Computed values

Formula  Space group  System  Theory  Remark  Result  experiment
CdMnTe₂  P3m1  -  mBJ  not the ground state  magnetic moment per atom 1.25 Bohr magnetons per atom  -
MgZnGe₂O₆  R3  biaxial ε∥ = +2%, (0001) plane  DFT (PBEsol)  -  strain perpendicular to the (0001) plane -1.259 %  -
YLuAl₂O₆  P-3m1  biaxial ε∥ = -3.6%, (0001) plane  DFT (PBEsol)  -  V/N 11.0 Å³/atom  -
Mn3GaN  Pm-3m  +1.5% biaxial strain in the (001) plane  DFT (PBE)  -  D(E) averaged from about 0.2 eV below to about 0.2 eV above EF 0.761 states/eV per atom; spin polarization ratio near the Fermi energy -28.28 %; largest local spin magnetic moment μ_spin 1.096 μ_B; E_strained − E_unstrained 7.306 meV per atom; average in-plane stress (tensile positive) 6.876 GPa  unstrained Mn3GaN (cubic, Pm-3m): ordered moment 2.34 μB (for Mn, 4.2 K)
ordered GaP₀.₇₅Sb₀.₂₅  Amm2  -  DFT (PBE)  -  V/N 23.0 Å³/atom  -
CuScW₂O₈  C2/c  -  PET-OMat-S (machine-learned potential)  -  V/N 11.9 Å³/atom  -
SnSi₅C₆  P3m1  -4.5% [0001] uniaxial strain  DFT (PBEsol)  -  unit-cell edge length a 3.179 Å; unit-cell edge length c 14.87 Å; density ρ 4.227 g/cm3; mean nearest-neighbour distance 1.854 Å; distance from silicon to the closest atom in its first coordination shell 1.798 Å; maximum distance from Si to its first-shell neighbors 1.919 Å  -
Pt3Hg3Ga2  Pm  -  DFT (PBE)  -  D(E) averaged from about 0.2 eV below to about 0.2 eV above EF 0.375 states/eV per atom  -
Ti₅CN₄  R-3m  biaxial ε∥ = +2%, (0001) plane  PET-OMAD-S (machine-learned potential)  -  V/N 9.6 Å³/atom  -
ordered Ta₀.₅Nb₀.₅  P4/nmm  biaxial ε∥ = -1%, (001) plane  DFT (PBEsol)  -  D(E) averaged from about 0.2 eV below to about 0.2 eV above EF 1.452 states/eV per atom  -
NbMoSe₃S  P3m1  biaxial ε∥ = -3%, (0001) plane  GFN1-xTB (tight binding)  doubtful: it relaxed to a cell whose proportions differ from the given one's by over 8%  electronic density of states at the Fermi level N(EF) 0.866 states/eV per atom; E_strained − E_unstrained 14.84 meV per atom; average in-plane stress (tensile positive) -4.611 GPa  -
MgCo₂Mn₂O₈  Imm2  -  PBE+U  -  unit-cell edge length a 5.776 Å; cell length b 5.837 Å; unit-cell edge length c 8.143 Å  -
MgScGaO₄  R3m  biaxial ε∥ = +0.8%, (0001) plane  DFT (PBEsol)  -  strain perpendicular to the (0001) plane -0.780 %  -
WMoC  I-4m2  -  r2SCAN+rVV10  -  D(E) averaged from about 0.2 eV below to about 0.2 eV above EF 0.377 states/eV per atom  -
Pb₃WO₅BrCl  Cmcm  -  PBEsol0  -  calculated band gap 4.07 eV  -
BiInSe₃  -  2D sheet, +0.8% equibiaxial in-plane strain  DFT (PBE)  -  mean nearest-neighbour distance 2.829 Å; vertical height h between the lowest and highest atoms 6.659 Å; distance from indium to the closest atom in its first coordination shell 2.712 Å; maximum distance from In to its first-shell neighbors 2.995 Å  -
PbNbAsO₆  P312  -  DFT (PBE)  -  V/N 14.2 Å³/atom  -
Ti₃PtSi₄  P2₁/m  -1.2% [100] uniaxial strain  PET-MAD-S 1.6 (machine-learned potential)  -  V/N 14.8 Å³/atom  -
Rb₂CaH₂Cl₂  P4/mmm  -  PBE+D3(BJ)  doubtful  directionally averaged hole effective mass (harmonic mean) 2.023 m_0  -
LaYbTi₂O₆  P4/mmm  -  MACE-MPA-0 (machine-learned potential)  -  c44 60.23 GPa  -
Hf₃GeSi₂N₈  Pm  -  DFT (PBEsol)  -  density ρ 6.725 g/cm3; mean nearest-neighbour distance 1.848 Å; unit-cell edge length a 8.254 Å; cell length b 3.174 Å; unit-cell edge length c 8.350 Å; β (conventional cell) 118.8 deg  -
Ga₅AlN₅P  P3m1  P = 16 GPa  PBEsol+D3(BJ)  -  D(E) averaged from about 0.4 eV below to about 0.4 eV above EF 0.063 states/eV per atom  -
Ir₂CoAl₃  C2/m  +2.4% [010] uniaxial strain  DFT (PBE)  -  magnetic moment per atom 0.04 Bohr magnetons per atom  -
HfCo₂  Fd-3m  -  r2SCAN meta-GGA  doubtful  V/N 13.6 Å³/atom  volume 13.68 Å³/atom (diffraction)
Zn2SSe  P3m1  +3% biaxial strain in the (0001) plane, other dimensions held  HSE06@PBE  -  calculated band gap 2.20 eV  -
As₃Sb  Pm  -1.6% [001] uniaxial strain  PBEsol+D3(BJ)  -  V/N 22.2 Å³/atom  -
ordered Sc₀.₅Ga₀.₅N  P4/mmm  -2.4% [100] uniaxial strain  WC  -  E_strained − E_unstrained 7.842 meV per atom; uniaxial normal stress (compression negative) -10.06 GPa  -
Li₄CoO₃  Cc  -  PBE+U  -  largest local spin magnetic moment μ_spin 2.570 μ_B  -
PtNiCu₂Al₄  Pmmm  biaxial ε∥ = +1%, (001) plane  DFT (PBEsol)  -  unit-cell edge length a 3.043 Å; cell length b 5.898 Å; unit-cell edge length c 5.819 Å; density ρ 7.772 g/cm3; mean nearest-neighbour distance 2.551 Å; distance from aluminum to the closest atom in its first coordination shell 2.532 Å  -
Zr2Co2BiSb  R3m  -  PET-OMat-S (machine-learned potential)  -  wavenumber of the lowest-lying optical phonon at the Brillouin zone centre (negative if imaginary) 111.4 cm^-1  -
Ag₂Cu₂Al₃  I4mm  biaxial ε∥ = +0.5%, (001) plane  SevenNet-l3i5 (machine-learned potential)  doubtful: it relaxed to a cell whose proportions differ from the given one's by over 8%  E_strained − E_unstrained 0.095 meV per atom; average in-plane stress (tensile positive) 0.230 GPa  -
NaInO2  R-3m  -  PBE0@PBE  -  calculated band gap 4.20 eV  band gap 3.9 eV (rhombohedral delafossite, powder, diffuse reflectance spectroscopy)